Within r2SCAN, Pb3SSe2SnTe (Pmm2, orthorhombic) (uniaxially strained by +1% along [100]) (remark: without LO-TO splitting) is found to have a highest zone-center phonon of 199 cm-1.
indium bismuthide (P4/nmm, tetragonal) was studied in HSE12s, where its density of states within about 0.2 eV of the Fermi level equals 0.125 states/eV per atom.
Within PBEsol on HSE06 bands+SOC, MgNOSc (P4/mmm, tetragonal) (remark: doubtful) is found to have a hole mobility at 300 K (in the basal plane) of 435.3 cm²/(V s), a hole mobility at 300 K (along c) of 38.26 cm²/(V s), a hole mobility at 300 K (along the stress) of 38.26 cm²/(V s) and a hole mobility at 300 K (across the stress, on average) of 435.3 cm²/(V s).
Within PBEsol, Sc3Ni2Zn (P4/mmm) (+2.4% biaxial strain in the (100) plane) is found to have a density of states within about 0.2 eV of the Fermi level of 0.727 states/eV per atom, an energy relative to the unstrained cell of 9.187 meV/atom and a mean in-plane stress, positive in tension of 3.611 GPa.
In3Al3PSb5 (P3m1) was studied in MACE-MPA-0 (machine-learned potential), where its formation energy equals -0.15 eV/atom.
Li3O4Rh (Cmmm, orthorhombic) was studied in OFR2 (remark: not the ground state), where its volume equals 8.7 Å³/atom.
Within PBEsol, AuMg2N (R3m, rhombohedral) is found to have an elastic constant C13 of 66.93 GPa, an elastic constant C33 of 142.7 GPa, an elastic constant C44 of 32.66 GPa, a Poisson's ratio (Hill average) of 0.322, a longitudinal speed of sound in a polycrystal of 4.437 km/s and a transverse speed of sound in a polycrystal of 2.273 km/s.
Experiment gives unstrained MoP (P-6m2) a band gap of 0 eV (a metal, no gap). Within HSE06, WC-type molybdenum phosphide ((0001) plane strained biaxially by +1.5%, remaining dimensions unchanged) is found to have a calculated band gap of 0.00 eV.
Zn2ZrO4 (Pbam) was studied in r2SCAN, where its volume equals 11.8 Å³/atom.
CdS2Zn (P-4m2, tetragonal) was studied in PBE0, where its calculated smallest direct gap equals 3.123 eV.
Within vdW-DF2, AgC2N3 (Pnma) is found to have a calculated smallest direct gap of 3.815 eV.
Within AM05, AsInZr2 (R3m, rhombohedral) is found to have a density of states within about 0.2 eV of the Fermi level of 0.521 states/eV per atom and a mean Fermi velocity of 3.758 10⁵ m/s.
Within PET-OMAD-S (machine-learned potential), Hg3S4Zn (Amm2, orthorhombic) (remark: without LO-TO splitting) is found to have a highest zone-center phonon of 309 cm-1.
S2Se4Sn3 (P-3m1, trigonal) ((0001) plane strained biaxially by +4.5%, remaining dimensions unchanged) was studied in HSE12s, where its calculated smallest direct gap equals 1.509 eV.
La2S3Se2TeTl3Y (P1, triclinic) was studied in MACE-MPA-0 (machine-learned potential), where its volume equals 31.4 Å³/atom.
Within r2SCAN, Cd5SSe4 (R3m) (remark: without LO-TO splitting) is found to have a highest zone-center phonon of 276 cm-1.